Simulation summary

crystal, symmetry, system, method, remark, result, expt.
hexagonal intermetallic CaAu₂In, P6₃/mmc, -, DFT (PBEsol), -, DOS within ~0.4 eV of E_F 0.385 states/eV per atom, -
monoclinic cobalt platinum germanide CoPt₂Ge₄, C2/m, "(110) surface plane, 9.5 Å film", SevenNet-l3i5 (machine-learned potential), -, surface energy γ 0.84 J m⁻², -
monoclinic Ga₂AlIr₃Sr₃Ba₃, Cm, -, hybrid DFT (HSE06), -, atomic volume 35.2 Å³/atom, -
hexagonal yttrium copper silicide YCuSi, P6̄m2, -, DFT (r2SCAN), -, a 4.009 Å; c 4.059 Å; density ρ 5.307 g/cc; average nearest-neighbor distance 2.569 Å; closest atom–atom distance 2.314 Å, -
Ta2Co, I4/mcm, "Ni substituting for Co, 1 in 8", SevenNet-0 (machine-learned potential), -, substitution energy 0.05 eV, -
orthorhombic calcium copper oxide CaCuO₂, Cmcm, -, HSE12s, -, DOS within ~0.4 eV of E_F 0.116 states/eV per atom, -
monoclinic indium gold antimonide InAu₂Sb, Pm, "neutral missing gold atom (v_{Au}) (next to 2 Au, 4 In and 2 Sb), 32-atom cell", DFT (r2SCAN), -, average outward displacement of the defect's nearest neighbors 0.004 Å; largest displacement magnitude among host-lattice atoms 0.152 Å, -
TaAu, P4/mmm, "(110) surface, 12.2 Å film", r2SCAN+D3(BJ), -, DOS within ~0.2 eV of E_F 0.764 states/eV per atom, -
trigonal barium lanthanum zinc silicide BaLaZn₂Si₂, P3̄m1, "(112̄0) surface plane, 6.4 Å film", DFT (PBEsol), -, surface energy γ 1.15 J m⁻², -
monoclinic sodium titanium oxide Na₂TiO₃, C2/c, -, PBEsol+U, -, calculated smallest valence-to-conduction band gap at the same k-point 4.097 eV, -
hexagonal TiB₂, -, "iridium-on-titanium substitution (Ir_{Ti}), 1 in 8", optB88-vdW, doubtful: it includes the strain energy of another functional's geometry, substitution energy 4.58 eV, -
Mg2AlGa3S4Se4, P1, -, DFT (PBEsol), -, E_form -0.90 eV atom⁻¹, -
rhombohedral MgCN₂, R3̄m, "zirconium-on-magnesium substitution (Zr_{Mg}), 1 in 16", SCAN, -, total magnetic moment per cell 2 Bohr magnetons; largest local magnetic moment (spin contribution) 1.058 Bohr magnetons, -
cubic intermetallic TiMo₂Mn, F4̄3m, "neutral titanium on the manganese site (Ti_{Mn}), 32-atom cell", DFT (r2SCAN), -, average outward displacement of the defect's nearest neighbors 0.060 Å; largest displacement magnitude among host-lattice atoms 0.074 Å, -
CsBi2F7, Cmmm, -, DFT (r2SCAN), -, atomic volume 19.6 Å³/atom, -
rhombohedral magnesium indium nitride Mg₂InN, R3̄m, -, optB88-vdW, doubtful: it includes the strain energy of another functional's geometry, E_form -0.68 eV atom⁻¹, -
monoclinic ordered AlAs₀.₄Sb₀.₆, Cm, -, PET-MAD-S 1.6+D3(BJ) (machine-learned potential), -, atomic volume 26.3 Å³/atom, -
monoclinic scandium indium zinc selenide ScInZnSe₃, P2₁/m, -, HSEsol, -, calculated energy band gap 1.47 eV, -
tetragonal cobalt boride CoB, I4₁/amd, "nickel-on-cobalt substitution (Ni_{Co}), 1 in 16", DFT (r2SCAN), -, DOS within ~0.4 eV of E_F 0.572 states/eV per atom, -
monoclinic Nb₂Ta₄Si₂C₇P, Pm, close pair, DFT (r2SCAN), -, shortest P···P pair distance d_min 3.256 Å, -
orthorhombic TeSeO₄, Ima2, -, DFT (PBEsol), -, lowest photon energy hν with α ≥ 10 μm⁻¹ 2.920 eV; optical reflectivity at a wavelength of 589 nm 18.48 %; refractive index n (λ = 589 nm) 2.508; k (589 nm) 0.000; refractive index n (λ = 193 nm) 1.955; k (193 nm) 1.362, -
rhombohedral intermetallic TaMo₇, R3̄m, -, r2SCAN+D3(BJ), doubtful: it includes the strain energy of another functional's geometry, E_form -0.07 eV atom⁻¹, -
tetragonal InBa₂O₃F, P4/nmm, -, hybrid DFT (HSE06), -, calculated energy band gap 3.61 eV, "band gap = 4.28 eV (powder, diffuse reflectance)"
monoclinic ZnAg₂SiO₄, Pc, "cadmium-on-zinc substitution (Cd_{Zn}), 1 in 4", DFT (r2SCAN), -, substitution energy 1.01 eV, -